First-principles data

compound & symmetry & case & theory & remark & result & observed \\
\hline
SnGe2Te3 & P1, triclinic & P1 chemical order, 50% hetero-pairs & optB88-vdW & - & volume per atom 31.0 A^3/atom & - \\
Zn4AlVO8 & P2/m, monoclinic & uniaxially strained by +2.4% along [001] & MACE-MPA-0 (machine-learned potential) & - & volume per atom 10.8 A^3/atom & - \\
Sr2OCl2 & Cmmm, orthorhombic & same cell size and shape as Sr2OBr2 & r2SCAN meta-GGA & - & hole conductivity effective mass (directional harmonic mean) 2.471 m₀ & - \\
InGaSeTe & R3m, rhombohedral & -2% equibiaxial strain in (0001) & DFT-LDA & without LO-TO splitting & highest optical phonon frequency at Γ 262 cm⁻¹ & - \\
K2PdC2 & P-3m1, trigonal & - & DFT (PBEsol) & without LO-TO splitting & highest optical phonon frequency at Γ 1828 cm⁻¹ & highest zone-centre phonon = 1850 cm⁻¹ (powder, Raman) \\
CuPt-ordered GaP0.5As0.5 & - & uniaxially strained by +3% along [0001] & HSE06@PBE & - & calculated electronic band gap 1.18 eV & unstrained GaP0.5As0.5 (alloy, F-43m): band gap = 2.05 eV \\
HfSSe & P3m1, trigonal & ε = +2% along [11-20], all other strain components zero & HSE06 hybrid DFT & - & calculated minimum direct energy gap 2.273 eV & - \\
NbNiAl2 & I-4m2, tetragonal & uniaxially strained by +1% along [100] & DFT (PBE) & - & D(E) averaged from about 0.2 eV below to about 0.2 eV above E_F 0.865 states/eV per atom; Fermi-surface average of v_F 2.880 10⁵ m/s; ΔE vs. the undeformed cell 0.214 meV atom⁻¹; uniaxial stress (+ tensile, − compressive) 0.543 GPa & - \\
BaSrTi2O6 & Pmm2 & - & HSE06 hybrid DFT & - & calculated electronic band gap 3.25 eV & Ba0.5Sr0.5TiO3 (alloy, Pm-3m): optical gap = 3.2 eV (film, spin-coated at 8000 rpm on Si(100), annealed 850 C, reflectance Tauc plot) \\
Sr2SnRuO6 & I4/m, tetragonal & - & DFT (PBEsol) & - & formation enthalpy -2.07 eV atom⁻¹ & - \\
ordered Ge0.3125Si0.6875 & Pm, monoclinic & -2% equibiaxial strain in (010) & r²SCAN0 & - & calculated electronic band gap 1.25 eV & - \\
Sr2PbNbO6 & Fm-3m & - & DFT (PBEsol) & - & volume per atom 14.9 A^3/atom & - \\
Zn5Se3Te2 & Imm2 & +2% uniaxial strain along [001], other dimensions held & SevenNet-0 (machine-learned potential) & - & ΔE vs. the undeformed cell 2.088 meV atom⁻¹; uniaxial stress (+ tensile, − compressive) 1.279 GPa & - \\
MgZr2O5 & Cmcm & - & DFT (PBE) & - & electron effective mass 1.54 m₀ & - \\
Ga4Al4NP7 & Cm, monoclinic & - & PET-OMAD-S (machine-learned potential) & - & compression modulus 86 GPa & - \\
zinc metasilicate & Imm2, orthorhombic & -1.2% equibiaxial strain in (100) & DFT (PBEsol) & - & electron effective mass 0.34 m₀ & - \\
CdZn2Te3 & P3m1, trigonal & uniaxially strained by -1% along [1-100] & PET-MAD-S 1.6 (machine-learned potential) & - & volume per atom 30.5 A^3/atom & - \\
Cu2FeGeS4 & Fmm2, orthorhombic & - & DFT (PBE) & - & highest spin magnetic moment among all atomic sites 3.091 Bohr magnetons & Cu2FeGeS4 (I-42m): ordered moment = 3.5 μB (for Fe, give or take 0.3, at 4.2 K, by neutron diffraction, on a powder) \\
Pt2Pd3Ge2Si3 & P3m1, trigonal & - & SevenNet-0 (machine-learned potential) & doubtful: it relaxed to a cell whose proportions differ from the given one's by over 8% & polycrystalline shear modulus in the Voigt-Reuss-Hill approximation 14.02 GPa; Hill Young's modulus E_H 40.44 GPa; C11 115.0 GPa; C12 109.2 GPa; C13 117.9 GPa; C33 173.2 GPa & - \\
Pb2FeNbO6 & P4/mmm & +2% uniaxial strain along [001] & SevenNet-0 (machine-learned potential) & not the ground state & ΔE vs. the undeformed cell 2.582 meV atom⁻¹; uniaxial stress (+ tensile, − compressive) 3.025 GPa & - \\
AlS & - & sheet & DFT (PBEsol) & - & VBM depth below vacuum 5.42 eV & - \\
LiCuV2O6 & C2/c, monoclinic & - & PBE+U & - & highest spin magnetic moment among all atomic sites 0.000 Bohr magnetons & - \\
AuIn4 & Ccce, orthorhombic & - & r2SCAN meta-GGA & - & formation enthalpy -0.16 eV atom⁻¹ & - \\
demicheleite-(Br) (BiSBr) & Pnma & - & PBE+D3(BJ) & - & volume per atom 26.8 A^3/atom & volume = 26.00 Å³/atom (diffraction) \\
TiTa & Cmmm, orthorhombic & +1% equibiaxial strain in (001) & SevenNet-0 (machine-learned potential) & without LO-TO splitting & highest optical phonon frequency at Γ 137 cm⁻¹ & - \\
ordered CuSe0.25Te0.75 & P4mm, tetragonal & - & rev-vdW-DF2 & doubtful: it includes the strain energy of another functional's geometry & formation enthalpy -0.05 eV atom⁻¹ & - \\
cubic pyrochlore calcium pyroniobate & - & -1% equibiaxial strain in (110) & DFT (PBEsol) & - & calculated electronic band gap 1.69 eV & unstrained Ca2Nb2O7 (phase not stated): band gap = 4.3 eV (powder) \\
Cu2InGaO4 & P-3m1, trigonal & +2.4% equibiaxial strain in (0001) & DFT (PBEsol) & - & ΔE vs. the undeformed cell 8.456 meV atom⁻¹; average in-plane stress (σ_xx + σ_yy)/2 (tensile > 0) 4.688 GPa & - \\
Mn3NiN & Pm-3m & - & SCAN & doubtful & volume per atom 11.6 A^3/atom & volume = 11.74 Å³/atom (diffraction) \\
AgCu3Ni2Sn2 & Amm2, orthorhombic & +1.5% equibiaxial strain in (010) & DFT (PBE) & - & D(E) averaged from about 0.2 eV below to about 0.2 eV above E_F 0.466 states/eV per atom; ΔE vs. the undeformed cell 3.128 meV atom⁻¹; average in-plane stress (σ_xx + σ_yy)/2 (tensile > 0) 2.342 GPa & - \\
GaB3N2P2 & Pmm2, orthorhombic & - & PBE+D3(BJ) & without LO-TO splitting & highest optical phonon frequency at Γ 1414 cm⁻¹ & - \\
TaCoSi2 & Pmmm, orthorhombic & - & DFT (PBE) & doubtful: it relaxed to a cell whose proportions differ from the given one's by over 8% & volume per atom 13.4 A^3/atom & - \\